crystal; symmetry; system; functional; remark; result; lab value
ZrTiMo2C4; P-1; -; r2SCAN+SOC; -; average DOS within approximately ±0.4 eV of the Fermi level 0.325 states/eV per atom; -
trigonal TaNb3VN5; P3m1; neutral Nb vacancy (site 1 of 3), periodic cell with 40 atoms; r2SCAN; -; "mean radial shift ⟨Δr⟩ of the defect's first neighbours (negative if inward) 0.069 angstrom; maximum displacement of a host atom from its unrelaxed position 0.157 angstrom"; -
monoclinic ScInCrF6; C2; -; HSE06; -; "calculated widest band gap in the vicinity of the Fermi level 3.979 eV; calculated energy gap between occupied and unoccupied states 3.979 eV; maximum site-projected spin moment 3.341 μB"; -
In2Te; C2/m; (001) surface, 12.4 Å film; PBEsol; -; surface energy γ 0.07 J/m^2; -
Ga2PAs; P21/m; -; WC; -; formation energy from the elements -0.21 eV atom⁻¹; -
orthorhombic MnCuFeGe3; Imma; -; PET-OMat-S (machine-learned potential); -; cell volume per atom 14.9 Å3/atom; -
orthorhombic Sr5Cu3; Fmmm; Mn atom occupying a Cu lattice site (8-fold site), substitution level 1/12; PBEsol; -; "average DOS within approximately ±0.4 eV of the Fermi level 0.749 states/eV per atom; spin polarisation of the electronic states near the Fermi level -10.28 %; total magnetic moment per cell 3.709 μB; maximum site-projected spin moment 4.279 μB"; -
tetragonal NbRh5In4; P4/mmm; (101)-oriented surface, 11.9 Å thick film; r2SCAN; -; E_vac − EF 3.94 eV; -
cubic Ni8N; Fm-3m; (111)-oriented surface, 16.4 Å thick film; HSE06; doubtful: the cells may be in different spin or electronic states, so their differences needn't come from the stated change; E_vac − EF 4.67 eV; -
Sc5Ag4Al; P4/mmm; neutral Ag vacancy (14-fold site), 40-atom cell, from the pure elements; r2SCAN+D3(BJ); doubtful: it includes the strain energy of another functional's geometry; ΔEf 1.68 eV; -
orthorhombic Sr2In3; Fdd2; neutral In vacancy (10-fold site), 30-site supercell, μ_In at the In-rich limit; HSE06; doubtful: it includes the strain energy of another functional's geometry; ΔEf 0.91 eV; -
monoclinic MgCd3Hg3S7; Cm; -; r2SCAN; -; formation energy from the elements -0.69 eV atom⁻¹; -
tetragonal Nb3Ru4Al; P4/mmm; (110)-oriented surface, 10.8 Å thick film; HSE06; -; E_vac − EF 4.46 eV; -
beta-GaSe; P63/mmc; Ir atom occupying a Ga lattice site, substitution level 1/16; rVV10; doubtful; "total magnetic moment per cell 0.221 μB; maximum site-projected spin moment 0.121 μB"; -
L12 Pt3In; Pm-3m; Bi substituting for In, 1 in 8; vdW-DF3-opt2; -; average DOS within approximately ±0.4 eV of the Fermi level 0.647 states/eV per atom; -
orthorhombic ZrMoSi; Fmmm; -; r2SCAN; -; average DOS within approximately ±0.4 eV of the Fermi level 0.509 states/eV per atom; -
CdZnS2; I-42d; -; PET-OMAD-S (machine-learned potential); -; formation energy from the elements -0.73 eV atom⁻¹; -
orthorhombic HfPdSi; Pnma; (001)-oriented surface, 3.8 Å thick film; r2SCAN; -; E_vac − EF 3.55 eV; -
tetragonal ScV4Al8; I4/mmm; -; LDA; -; average DOS within approximately ±0.4 eV of the Fermi level 0.717 states/eV per atom; -
MgPb2SSe2; Imm2; (010) surface, 5.9 Å film; HSE06; -; calculated electronic band gap 1.69 eV; -
hexagonal LaScO3; P-6m2; (11-20)-oriented surface, 8.9 Å thick film; HSE06; -; calculated electronic band gap 1.68 eV; bulk LaScO3 (Pnma): band gap = 6.0 eV (onset of optical conductivity)
beta-Nb2C; -; N atom occupying a C lattice site (site 2 of 2), substitution level 1/9; rVV10; -; average DOS within approximately ±0.4 eV of the Fermi level 0.455 states/eV per atom; -
orthorhombic Ba2Sr2SeTe3; Cmmm; -; PBEsol+D3(BJ); -; "Voigt–Reuss–Hill shear modulus 22.49 GPa; modulus of elasticity (Hill average) 56.71 GPa; ν (Hill average) 0.261; longitudinal sound velocity vl (polycrystalline) 3.633 km/s; isotropic aggregate VS 2.067 km/s; Debye temperature (elastic) 207.3 K"; -
monoclinic Ba2AuS3; C2/m; -; PBEsol; -; average DOS within approximately ±0.4 eV of the Fermi level 0.098 states/eV per atom; -